| compound | space group | system | functional | remark | calculated band gap Eg [eV] | measured |
|---|---|---|---|---|---|---|
| VSnTe4 | P3m1 | - | DFT (PBEsol) | - | 0.00 | - |
| potassium hexachlorotitanate(IV) (K2TiCl6) | P21/c | same cell size and shape as K2SnCl6 | HSEsol | - | 3.61 | - |
| Rb2Sn2O5 | P4/mmm | -1.2% uniaxial strain along [100] | DFT (PBEsol) | - | 0.00 | - |
| silicon(IV) oxide (SiO2) | C2 | - | DFT (PBE) | - | 5.66 | SiO2 (quartz, P3121): band gap = 9.0 eV (approximate) |
| titanium monosilicide (TiSi) | Cmmm | -1.6% biaxial strain parallel to (010) | r2SCAN meta-GGA | - | 0.00 | unstrained TiSi (Pnma): band gap = 0 eV (metallic, no gap) |
| GaAl2B2N5 | R3m | ordered, space group R3m, 0% unlike pairs | DFT-LDA | - | 2.48 | - |
| CaCd2ZnO4 | P1 | - | LDA+U | - | 0.71 | - |
| La2YScO6 | Amm2 | at 10 gigapascals | HSE06 hybrid DFT | - | 4.94 | - |
| Sn2SSe | P4/mmm | uniaxial strain ∥ [100]: +1.6% | DFT-LDA | - | 0.00 | - |
| GaAlBN3 | P3m1 | at 12 GPa | GW (G₀W₀@PBE) | - | 4.12 | - |
| PtCuAl2 | P2/m | - | DFT-LDA | - | 0.00 | - |
| rhombohedral barium metatitanate | - | - | WC | - | 2.23 | BaTiO3 (P4mm): band gap = 3.2 eV (undoped) |
| MoAg | Cmmm | uniaxial strain ∥ [100]: +1.5% | DFT (PBE) | - | 0.00 | - |
| zinc-blende BP | F-43m | - | GW (G₀W₀@PBE) | - | 1.98 | band gap = 2.1 eV |
| Ni4GeSi3 | R3 | -2.4% biaxial strain parallel to (0001) | DFT (PBEsol) | - | 0.00 | - |
| Y2Sc5GaN8 | P4/mmm | - | r2SCAN meta-GGA | - | 0.57 | - |
| zinc monoselenide (ZnSe) | F-43m | same cell size and shape as ZnS | GW (G₀W₀@LDA) | - | 2.63 | unstrained ZnSe (F-43m): band gap = 2.58 eV (298 K) |
| clinoenstatite-type magnesium metagermanate | - | - | HSE06@PBE | - | 4.31 | MgGeO3 (Pbca): optical gap = 5.68 eV (polycrystal, 295 K, diffuse reflectance) |
| tetradymite-type Sb2SeTe2 | R-3m | +3% biaxial strain in the (0001) plane, other dimensions held | HSE06 hybrid DFT | doubtful: the step to a band edge, which was taken from another method's bands, may not hold here | 0.00 | unstrained Sb2SeTe2 (R-3m): band gap = 0.34 eV (296 K, optical transmission) |
| marcasite-type ruthenium diarsenide | - | uniaxial strain ∥ [010]: +1.5% | HSE06@PBE | doubtful: the k-points may have missed a band edge, or a crossing of bands | 1.05 | unstrained RuAs2 (Pnnm): optical gap = 0.8 eV (300 K, direct, approximate) |
| LaBiFe2O6 | R3 | ferromagnetic configuration | DFT (PBEsol) | - | 0.00 | LaBiFe2O6 (orthorhombic perovskite, Pnma): band gap = 2.17 eV (ceramic, UV-Vis-NIR diffuse reflectance) |
| arsenic monoselenide (AsSe) | P-3m1 | - | RPBE+D3 | - | 0.00 | AsSe (amorphous): optical gap = 2.0 eV (approximate) |
| Sn4S2TeSe | Pm | at 3 gigapascals | DFT-LDA | doubtful: the gap is so narrow that the bands may be crossed or inverted | 0.13 | - |
| CdZnGeO4 | Pmma | same cell size and shape as CdZnSnO4 | HSEsol | - | 1.63 | - |